Simulation summary

| Compound | Symmetry | System | Theory | Remark | Result | observed |
|---|---|---|---|---|---|---|
| PdErAs | F-43m | - | DFT (PBEsol) | without LO-TO splitting | highest-frequency Γ mode without LO–TO splitting 154 1/cm | - |
| Cu3MgS3Te | P3m1 | - | HSE06 hybrid DFT | - | calculated electronic band gap 0.00 eV | - |
| Zr3PbO | Cmcm | - | OFR2 | - | atomic volume 18.3 A^3/atom | - |
| CuCl2 | - | two-dimensional (2D) nanosheet, uniaxial strain of +2.4% in the sheet plane, transverse to the shortest primitive vector | DFT (PBEsol) | - | maximum atom-resolved spin moment 0.462 μB; energy relative to the unstrained structure 0.375 meV/atom; uniaxial stress as force per unit width (positive for tension) 0.215 N/m | - |
| PtNb2Se6 | C2/m | +1.6% biaxial strain in the (010) plane | r²SCAN+D3(BJ) | - | first-shell Se bond distance (max.) 2.765 Å; relative change in the (010) interplanar spacing -0.433 % | - |
| ZnAl5Ag9 | R3 | - | r2SCAN meta-GGA | - | N(E) within ~0.4 eV of EF 0.288 states/eV per atom | - |
| LiZnCdGaSe4 | I-4 | +0.75% biaxial strain in the (110) plane | B1WC | - | calculated minimum direct energy gap 2.357 eV | - |
| zincblende ZnS | - | - | r2SCAN meta-GGA | - | atomic volume 19.5 A^3/atom | volume = 19.84 Å³/atom (diffraction) |
| Mn3Al7 | P3m1 | - | r2SCAN meta-GGA | - | net magnetization 1.03 μB per atom | - |
| La2PbI2 | R-3m | +1% biaxial strain in the (001) plane, other dimensions held | DFT-LDA | - | 50th-percentile optical transition energy 1.280 eV | - |
| Nb3W6Ta2Mo | Immm | - | PBEsol+DMFT | - | largest long-lived d-shell local moment in the paramagnetic state 0.072 μB; largest instantaneous d-shell moment m_inst 1.730 μB; quasiparticle mass renormalization 1.029 | - |
| Al5Cu2NiCoRu | Amm2 | -2.4% uniaxial deformation along [001] | HSE06 hybrid DFT | - | net magnetization 0.07 μB per atom | - |